Calculated properties

| Formula | Symmetry | Case | measured | Theory | Calculated electronic band gap [eV] |
|---|---|---|---|---|---|
| VN$_{2}$S$_{6}$ | R3 | - | - | HSE06+D3(BJ) | 0.00 |
| hexagonal CdSe | - | +2% biaxial strain in the (10-10) plane | unstrained CdSe (α, P63mc): band gap 1.74 eV (298 K) | LDA | 0.26 |
| Ga$_{5}$AlAs$_{6}$ | P3m1 | - | - | r2SCAN-L | 0.88 |
| ordered Mg$_{0.5}$Hg$_{0.5}$S$_{0.25}$Te$_{0.75}$ | R3m | - | - | HSE | 0.19 |
| Mo2GaC MAX phase | P63/mmc | -2% uniaxial strain along [1-100] | unstrained Mo2GaC (P63/mmc): band gap 0 eV (a metal, no gap) | OFR2 | 0.00 |
| ordered Ga$_{1.5}$Al$_{0.5}$NSb | Cm | - | - | HSE | 0.00 |
| ScAgCuIn | F-43m | +2% biaxial strain in the (001) plane | - | r²SCAN | 0.00 |
| MnFe$_{2}$ZnN | P4/mmm | - | - | HSE | 0.00 |
| TaNi | P4/nmm | - | - | MS-B86bl | 0.00 |
| Mg$_{2}$ZrO$_{4}$ | Pbam | - | - | HSE | 5.49 |
| ordered Ge$_{0.75}$Sn$_{0.25}$C | Pm | - | - | r²SCAN | 0.00 |
| AuPO$_{4}$ | I-4 | - | - | r2SCANh | 2.88 |